crystal, symmetry, system, functional, cell volume per atom [Å3/atom], experimental value
CuSiAsS, R3m, -, DFT-LDA, 18.2, -
NbRh2Zn, Fm-3m, -, HSEsol+SOC, 14.2, -
W5Mo3, P4/mmm, -, GGA-PBEsol, 15.5, -
Re3SnGe2, P6/mmm, -, SevenNet-l3i5 (machine-learned potential), 18.5, -
rubidium hydrosulfide, Cmcm, -2% biaxial strain in the (001) plane, BEEF-vdW, 27.2, -
In4GaP3Bi2, Imm2, -, r²SCAN, 29.2, -
ZrZn2, P-62m, -, GGA-PBEsol, 16.4, ZrZn2 (Fd-3m): volume 16.86 Å³/atom (diffraction)
BaAuGe3, I4mm, -, HSE, 22.6, -